Computed values

## LaBi3Te6 (P21/m)
r2SCAN+rVV10 results
aa component of the lattice thermal conductivity tensor at room temperature (BTE with r2SCAN force constants): 0.68 W/mK
phonon thermal conductivity along b at room temperature from r²SCAN Boltzmann transport calculations: 1.23 W/mK
c-axis lattice thermal conductivity at room temperature from the Boltzmann transport equation with r2SCAN: 0.45 W/mK
MFP below which phonons contribute 50% of κ_lat at room temperature (r²SCAN, BTE): 25.7 nm
isotope-pure κph at room temperature, averaged over directions (BTE, r2SCAN): 0.79 W/mK
four-phonon (4ph) share of scattering among the phonons responsible for heat transport at room temperature from the Peierls–Boltzmann equation in r2SCAN: 6.3 %

## orthorhombic yttrium ultraphosphate (#62)
r²SCAN results
V/N: 12.5 Å³/atom
expt.: volume = 12.38 Å³/atom (296 K, diffraction)

## orthorhombic Cd3ZnS4 (#31)
Boltzmann equation in r2SCAN+rVV10 results
off-diagonal share of the lattice thermal conductivity at room temperature from r2SCAN Boltzmann transport: 1.45 %
lattice thermal conductivity anisotropy ratio κ_max/κ_min at room temperature (BTE, r2SCAN): 1.16
r2SCAN BTE phonon thermal conductivity κph in the direction of poorest heat conduction at room temperature: 6.66 W/mK
mode-averaged phonon linewidth normalized by frequency at room temperature in r2SCAN with van der Waals corrections: 0.9 %
κl,avg (300 K, phonon BTE, r2SCAN): 7.11 W/mK

## chalcopyrite magnesium germanium diarsenide, temperature: 600
Boltzmann equation in the hybrid HSE06 results
average lattice thermal conductivity at 600 K from the Boltzmann transport equation (HSE06): 7.06 W/mK
min. principal κL (600 K, BTE, HSE06): 6.75 W/mK
max-to-min anisotropy ratio of the phonon thermal conductivity at 600 K from HSE06 BTE calculations: 1.14
mean frequency-normalised phonon linewidth at 600 K from HSE06 Boltzmann transport: 1.53 %
off-diagonal fraction κOD/κL at 600 K from phonon Boltzmann transport at the HSE06 level: 2.49 %

## Sr4Ag3Zn (Pmm2)
r²SCAN results
smallest eigenvalue of the plasma frequency tensor: 3.00 eV
plasma frequency anisotropy ωp,mid/ωp,max along the principal axes: 0.80
flat-surface solar absorptance: 31 %
visible light transmission (VLT) at 200 nm film thickness: 0.00 %
Q_LSP (−ε′/ε″) at 555 nm: 1.13
R(555 nm): 65 %

## FeGa2S4 (P-3m1), (0001) surface
r2SCAN+rVV10 results
valence band maximum below the vacuum level: 4.57 eV

## (110)-oriented orthorhombic Pb3GeS4 surface (#31)
r2SCAN+rVV10 results
surface energy σ: 0.37 J/m^2

## tetragonal Fe5AlSi4 (#123)
r²SCAN results
K0: 258 GPa